optB88-vdW run on Nb₂S₅ (space group I4/mmm) finished: calculated band gap = 0.0 eV
PBE run on AuCuIn (space group Cmcm), +2% biaxial strain in the (001) plane finished: volume per atom = 18 A^3/atom
PET-OMat-S+D3(BJ) (machine-learned potential) run on rhombohedral molybdenum disulfide, +1.2% uniaxial strain along [11-20] finished: volume per atom = 18 A^3/atom [measured: unstrained MoS2 (R3m): volume 17.73 Å³/atom (diffraction)]
GW (G₀W₀@PBE) run on C (space group Fd-3m), -3% biaxial strain in the (001) plane, other dimensions held finished: calculated band gap = 5.3 eV [measured: unstrained C (diamond, Fd-3m): band gap 5.48 eV (CVD)]
PBE run on hexagonal Ta5Si3 (space group P63/mcm), +2% biaxial strain in the (0001) plane, other dimensions held finished: N(E) within ~0.4 eV of EF = 0.669 states/eV per atom, E_strain = 19.90 meV atom⁻¹, average in-plane normal stress (+ tensile, − compressive) = 9.412 GPa
MACE-MPA-0+D3(BJ) (machine-learned potential) run on CsNiCl3 (space group P63/mmc), +2.4% uniaxial strain along [0001] finished: volume per atom = 27 A^3/atom [measured: unstrained CsNiCl3 (P63/mmc): volume 25.93 Å³/atom (100 K, diffraction)]
PET-OMAD-S (machine-learned potential) run on MgS₂ (space group R3̄m), +4.5% shear strain between [0001] and [1-100] finished: E_strain = 3.290 meV atom⁻¹, tangential stress = 1.171 GPa
PET-MAD-S 1.6 (machine-learned potential) run on W₃Mo₅N₈ (space group Cm), +2% biaxial strain in the (001) plane, other dimensions held finished: E_strain = 14.98 meV atom⁻¹, average in-plane normal stress (+ tensile, − compressive) = 11.49 GPa
PBEsol+D3 run on In2AlAs3 (space group I-4m2) finished: calculated band gap = 0.4 eV
PBEsol run on cubic Rb₂AgSbCl₆, -2.4% biaxial strain in the (111) plane finished: hole conductivity effective mass (directional harmonic mean) = 0.339 m_0, E_strain = 3.899 meV atom⁻¹, average in-plane normal stress (+ tensile, − compressive) = -0.818 GPa
rSCAN run on Cd₃MgZnSeTe₄ (space group C222) finished: conduction-band effective mass = 0.12 m_0
r²SCAN run on CuAu-type NaBi finished: lowest Γ-point phonon frequency excluding acoustic modes (imaginary reported as negative) = 106.5 cm⁻¹
rev-vdW-DF2 run on Sn₄AsF₄Cl (space group Cm) finished: volume per atom = 21 A^3/atom
PBE run on Al₅PAs₂Sb₂ (space group Cm), -2.4% uniaxial strain along [001] finished: lattice parameter a = 13.73 Å, lattice parameter b = 4.181 Å, c-axis lattice parameter = 9.944 Å, mass per unit volume = 3.713 g/cc, average distance from each atom to its closest neighbor = 2.477 Å, shortest bond length from Sb to its first coordination sphere = 2.637 Å
PBE run on IrAgCu2 (space group P2/m) finished: ΔEf = 0.2 eV atom⁻¹
mBJ run on Sn₃SiO₈ (space group R3̄), +3% uniaxial strain along [11-20] finished: calculated band gap = 2.5 eV
GW (G₀W₀@PBE) run on cubic rubidium lead iodide finished: calculated minimum direct energy gap = 2.099 eV
AM05 run on NaNbS₂ (space group P6₃/mmc), -3.6% biaxial strain in the (10-10) plane, other dimensions held finished: calculated band gap = 0.7 eV
PBEsol run on L12 TiCo₃ (space group Pm3̄m) finished: lattice parameter a = 3.556 Å, mass per unit volume = 8.299 g/cc, average distance from each atom to its closest neighbor = 2.514 Å, shortest bond length from Co to its first coordination sphere = 2.514 Å, distance from Co to its farthest first-shell neighbor = 2.514 Å [measured: a = 3.571 Å (diffraction)]
TPSS run on 4H-germanium, +2.4% biaxial strain in the (0001) plane finished: average in-plane normal stress (+ tensile, − compressive) = 3.203 GPa
PBE run on InAl₂Sb₃ (space group Imm2) finished: ΔEf = -0.2 eV atom⁻¹
PBEsol run on LaHg₃ (space group Pm3̄m) (remark: without LO-TO splitting) finished: ω_max(Γ) = 101 cm⁻¹
PBEsol run on gallium selenide, 2D sheet finished: lowest Γ-point phonon frequency excluding acoustic modes (imaginary reported as negative) = 49.18 cm⁻¹
PBEsol run on rutile zinc fluoride (space group P4₂/mnm), +0.8% uniaxial strain along [100] finished: E_strain = 0.063 meV atom⁻¹, longitudinal stress in uniaxial tension (+) or compression (−) = 0.360 GPa
PET-OMat-S (machine-learned potential) run on TiPt3Al2 (space group P-3m1) (remark: without LO-TO splitting) finished: ω_max(Γ) = 314 cm⁻¹
r²SCAN run on beta-lead dioxide (space group P4₂/mnm) finished: volume per atom = 14 A^3/atom [measured: volume 13.88 Å³/atom (diffraction)]
revPBE run on PbSnTi₂O₆ (space group P4/mmm), on the lattice of PbSnZr2O6 (remark: doubtful) finished: conduction-band effective mass = 0.78 m_0
HSE06@PBE run on HZO (space group P4̄m2), +1.6% uniaxial strain along [001] finished: calculated band gap = 6.4 eV
PBE+D3(BJ) run on α-tin monoxide, +3% biaxial strain in the (001) plane, other dimensions held finished: average distance from each atom to its closest neighbor = 2.275 Å, shortest bond length from O to its first coordination sphere = 2.275 Å, distance from O to its farthest first-shell neighbor = 2.275 Å
r²SCAN run on Lu₂ScAlO₆ (space group I4/m) (remark: doubtful) finished: hole conductivity effective mass (directional harmonic mean) = 1.340 m_0
PBE run on MnZrO₃ (space group R3c) (remark: not the ground state; doubtful) finished: hole conductivity effective mass (directional harmonic mean) = 2.626 m_0
PBE run on BAlSb₂ (space group R3m), +0.5% biaxial strain in the (0001) plane finished: volume per atom = 24 A^3/atom